1. SbInSe2Te (space group R3m): PBE+D3(BJ) G_VRH 13.84 GPa, Young's modulus (Voigt–Reuss–Hill average) 36.85 GPa, second-order elastic constant C11 74.25 GPa, second-order elastic constant C12 34.44 GPa, second-order elastic constant C13 23.40 GPa, second-order elastic constant C33 39.21 GPa
2. NbMoSe4 (space group P-6m2): r2SCAN+rVV10 (remark: doubtful: it includes the strain energy of another functional's geometry) formation energy per atom -0.85 eV per atom
3. TaMo3As4 (tantalum molybdenum arsenide) (space group Cmc21), under +4.5% shear between [001] and [010]: r2SCAN meta-GGA average nearest-neighbor distance 2.531 Å, shortest As–neighbor distance in the first coordination shell 2.498 Å, maximum distance from As to its first-shell neighbors 3.051 Å
4. Fe3BiO8 (iron bismuth oxide) (space group R-3m): MACE-MPA-0 (machine-learned potential) (remark: doubtful: it relaxed to a cell whose proportions differ from the given one's by over 8%) second-order elastic constant C11 12.63 GPa, second-order elastic constant C12 125.5 GPa, second-order elastic constant C13 19.37 GPa, second-order elastic constant C33 134.6 GPa, second-order elastic constant C44 -10.94 GPa
5. Mg2InAl3O8 (magnesium indium aluminum oxide) (space group Cm), -1.6% (100) biaxial strain: DFT (PBEsol) volume 10.3 Å3/atom
6. Pb3ZrNb2O9 (lead zirconium niobium oxide) (space group P4mm), uniaxial [001] strain of +1.6%: DFT (PBEsol) volume 13.7 Å3/atom
7. Ag3Cd (space group Pnnm), +1% biaxial strain in the (100) plane: WC electronic density of states near the Fermi level (within about 0.2 eV) 0.274 states/eV per atom
8. SnP (space group P63/mmc), started as NiAs type: DFT (PBE) formation energy per atom 0.03 eV per atom
9. GeSi7 (space group Pmm2), +3% shear strain between [100] and [010]: HSE06 hybrid DFT computed band gap E_g 0.93 eV
10. BaSrZrHfO6 (space group Pmmm), P = 10 GPa: DFT-LDA volume 13.2 Å3/atom
11. ZrNbSi4 (zirconium niobium silicide) (space group P2/c): SevenNet-0 (machine-learned potential) lowest zone-center optical phonon frequency (negative if imaginary) 83.13 1/cm
12. Ta2NiS5 (tantalum nickel sulfide) (space group Cmcm), ε_biax = +1% in the (010) plane, all other strains zero: PBE+D3(BJ) (remark: doubtful: the k-mesh, or the interpolation on it, may be too coarse) lowest zone-center optical phonon frequency (negative if imaginary) -181.9 1/cm
13. cubic perovskite PbSnO3 (space group Pm-3m): DFT (PBE) (remark: doubtful) ρ_calc 8.838 g cm⁻³, average nearest-neighbor distance 2.234 Å, ⟨d_NN⟩ (Sn site, 6-fold coordination) 2.063 Å; vs measured: PbSnO3 (phase not stated): density = 8.1 g/cm³
14. NaSnNbBiO6 (space group F-43m): revPBE computed band gap E_g 0.00 eV
15. Ge4Si (space group C2/m), ε_biax = +1.6% in the (100) plane, all other strains zero: DFT (PBE) average nearest-neighbor distance 2.466 Å, shortest Si–neighbor distance in the first coordination shell 2.390 Å, maximum distance from Si to its first-shell neighbors 2.477 Å
16. HfTi3N4 (space group C2/m), -2% biaxial strain in the (100) plane: DFT (PBE) electronic density of states near the Fermi level (within about 0.2 eV) 0.409 states/eV per atom, energy relative to the unstrained structure 13.27 meV atom⁻¹, average in-plane stress (σ_xx + σ_yy)/2 (tensile > 0) -10.64 GPa
17. SnGeTe2 (space group Pmn21), +1.6% biaxial strain in the (010) plane: optB88-vdW energy relative to the unstrained structure 3.211 meV atom⁻¹, average in-plane stress (σ_xx + σ_yy)/2 (tensile > 0) 0.973 GPa
18. GeCO4 (space group P4/nbm): MACE-MPA-0 (machine-learned potential) second-order elastic constant C11 119.8 GPa, second-order elastic constant C12 199.2 GPa, second-order elastic constant C13 69.50 GPa, second-order elastic constant C33 415.9 GPa, second-order elastic constant C44 64.62 GPa
19. Zr4C3Si (space group P63/mmc): DFT (PBEsol) formation energy per atom -0.92 eV per atom
20. ZnMgFeH6 (zinc magnesium iron hydride) (space group F-43m): DFT (PBE) formation energy per atom -0.11 eV per atom
21. Ba4Sb3 (barium antimonide) (space group I-43d): r2SCAN meta-GGA (remark: doubtful) electronic density of states near the Fermi level (within about 0.4 eV) 0.643 states/eV per atom
22. NiSi2 (space group Fm-3m), +1.2% uniaxial strain along [001]: GFN1-xTB (tight binding) (remark: without LO-TO splitting) maximum zone-center phonon frequency (no LO-TO splitting) 194 1/cm
23. VSe2 (vanadium selenide) (space group P-3m1), under +6.75% shear between [11-20] and [1-100]: PBE+D3(BJ) (remark: doubtful) energy relative to the unstrained structure 14.79 meV atom⁻¹
24. β-NiAl, -1.5% (111) biaxial strain: EAM (force field) volume 11.1 Å3/atom; vs measured: unstrained NiAl (Pm-3m): volume = 11.96 Å³/atom (diffraction)
25. paraelectric SnPS3, +1.5% (001) biaxial strain: LAK (remark: doubtful: it includes the strain energy of another functional's geometry) energy relative to the unstrained structure -1.771 meV atom⁻¹
26. orthorhombic MgSiN2 (space group Pna21), +2.4% biaxial strain in the (010) plane: PBE+D3(BJ) volume 10.9 Å3/atom
27. 2H-SiGe: DFT (PBEsol) energy difference ΔE with respect to the Cm phase 24.48 meV atom⁻¹
28. WMo3S8 (tungsten molybdenum sulfide) (space group Imm2), uniaxial [100] strain of -1.5%: PET-OMat-S+D3(BJ) (machine-learned potential) volume 17.4 Å3/atom
29. Al5PAs4 (space group I-4): DFT-LDA formation energy per atom -0.49 eV per atom
30. In3P2As (space group I-4m2), -0.8% (100) biaxial strain: GFN1-xTB (tight binding) volume 26.8 Å3/atom
31. HfZr2TiO8 (hafnium zirconium titanium oxide) (space group Pmm2): DFT (PBEsol) volume 10.7 Å3/atom
32. Hf2ZrNbO8 (hafnium zirconium niobium oxide) (space group P2): SCAN (remark: doubtful) electronic density of states near the Fermi level (within about 0.4 eV) 0.324 states/eV per atom